## Cd2BaP2 (space group P-3m1)
HSE06@PBE results
calculated smallest direct gap: 1.561 eV
experiment: band gap = 1.46 eV (powder, photoluminescence)